Q: What does DFT-r2SCAN give for Cu2CdGeS4 (I-42m)?
A: The powder d is 41.3 pm/V, the largest d with pump and harmonic polarised alike is 56.4 pm/V and the Miller ratio is 0.113 pm/V.

Task: estimate the DFT-r2SCAN result for orthorhombic Ba2BiScO5 (Cmc21).
Answer: powder d 3.08 pm/V, largest d with pump and harmonic polarised alike 4.25 pm/V and Miller ratio 0.062 pm/V

Q: What does DFT-r2SCAN give for rhombohedral Bi2Se2S (R3m)?
A: The powder d is 93.8 pm/V, the largest d with pump and harmonic polarised alike is 138 pm/V and the Miller ratio is 0.041 pm/V.

Task: estimate the DFT-r2SCAN result for tetragonal CaAg2SnS4 (I-42m).
Answer: powder d 12.7 pm/V, largest d with pump and harmonic polarised alike 17.4 pm/V and Miller ratio 0.123 pm/V

Q: What does DFT-r2SCAN give for rhombohedral BaBi2Al2O7 (R32)?
A: The powder d is 2.91 pm/V, the largest d with pump and harmonic polarised alike is 4.22 pm/V and the Miller ratio is 0.218 pm/V.

Q: What does DFT-r2SCAN give for orthorhombic Ba2ScInS5 (Cmc21)?
A: The powder d is 5.94 pm/V, the largest d with pump and harmonic polarised alike is 10.3 pm/V and the Miller ratio is 0.064 pm/V.

Task: estimate the DFT-r2SCAN result for wurtzite-derived Zn3MoN4.
Answer: powder d 16.7 pm/V, largest d with pump and harmonic polarised alike 25.4 pm/V and Miller ratio 0.075 pm/V

Q: What does DFT-r2SCAN give for triclinic ZnIn2Te2Se2 (P1)?
A: The powder d is 57.0 pm/V, the largest d with pump and harmonic polarised alike is 90.2 pm/V and the Miller ratio is 0.174 pm/V.

In the lab, Hg3Te2Cl2 (I213) shows a refractive index of 2.68 (at 700 nm, measured dispersion).
Q: What does DFT-r2SCAN give for cubic Hg3Te2Cl2 (I213)?
A: The powder d is 2.10 pm/V, the largest d with pump and harmonic polarised alike is 2.87 pm/V, the refractive index is 2.613 and the Miller ratio is 0.011 pm/V.

Q: What does DFT-r2SCAN give for monoclinic KInP2S7 (C2)?
A: The powder d is 7.90 pm/V, the largest d with pump and harmonic polarised alike is 13.3 pm/V and the Miller ratio is 0.182 pm/V.

Task: estimate the DFT-r2SCAN result for tetragonal CaCu2SiSe4 (I-42m).
Answer: powder d 14.9 pm/V, largest d with pump and harmonic polarised alike 20.4 pm/V and Miller ratio 0.069 pm/V

Task: estimate the DFT-r2SCAN result for monoclinic BaAgAuF6 (C2).
Answer: powder d 4.77 pm/V, largest d with pump and harmonic polarised alike 7.72 pm/V and Miller ratio 0.158 pm/V

Q: What does DFT-r2SCAN give for monoclinic Ag2Al2TeS3 (C2)?
A: The powder d is 9.71 pm/V, the largest d with pump and harmonic polarised alike is 17.3 pm/V and the Miller ratio is 0.083 pm/V.

Q: What does DFT-r2SCAN give for tetragonal CdZn4O5 (I-4m2)?
A: The powder d is 37.9 pm/V, the largest d with pump and harmonic polarised alike is 51.7 pm/V and the Miller ratio is 0.520 pm/V.

Q: What does DFT-r2SCAN give for monoclinic AgP3Se6 (C2)?
A: The powder d is 58.8 pm/V, the largest d with pump and harmonic polarised alike is 113 pm/V and the Miller ratio is 0.079 pm/V.

Task: estimate the DFT-r2SCAN result for monoclinic C12H18BaN8O10 (C2).
Answer: powder d 0.38 pm/V, largest d with pump and harmonic polarised alike 0.60 pm/V and Miller ratio 0.086 pm/V

Task: estimate the DFT-r2SCAN result for tetragonal BaSrHf2O6 (I-42m).
Answer: powder d 0.47 pm/V, largest d with pump and harmonic polarised alike 0.65 pm/V and Miller ratio 0.014 pm/V

Q: What does DFT-r2SCAN give for trigonal In2AlF9 (P321)?
A: The powder d is 0.06 pm/V, the largest d with pump and harmonic polarised alike is 0.08 pm/V and the Miller ratio is 0.062 pm/V.

Task: estimate the DFT-r2SCAN result for monoclinic MgAl2Te2Se2 (C2).
Answer: powder d 14.3 pm/V, largest d with pump and harmonic polarised alike 21.0 pm/V and Miller ratio 0.138 pm/V

Q: What does DFT-r2SCAN give for trigonal YAgS2 (P3m1)?
A: The powder d is 6.53 pm/V, the largest d with pump and harmonic polarised alike is 8.75 pm/V and the Miller ratio is 0.046 pm/V.

Task: estimate the DFT-r2SCAN result for hexagonal BaCa2In6O12 (P-6).
Answer: powder d 0.50 pm/V, largest d with pump and harmonic polarised alike 0.72 pm/V and Miller ratio 0.015 pm/V

Task: estimate the DFT-r2SCAN result for trigonal Mg5Te4Se (P3m1).
Answer: powder d 4.19 pm/V, largest d with pump and harmonic polarised alike 7.11 pm/V and Miller ratio 0.073 pm/V

Task: estimate the DFT-r2SCAN result for trigonal W3MoSe2S6 (P3m1).
Answer: powder d 2.44 pm/V, largest d with pump and harmonic polarised alike 3.22 pm/V and Miller ratio 0.002 pm/V

Task: estimate the DFT-r2SCAN result for LiBaAs (P-6m2).
Answer: powder d 31.7 pm/V, largest d with pump and harmonic polarised alike 46.0 pm/V and Miller ratio 0.089 pm/V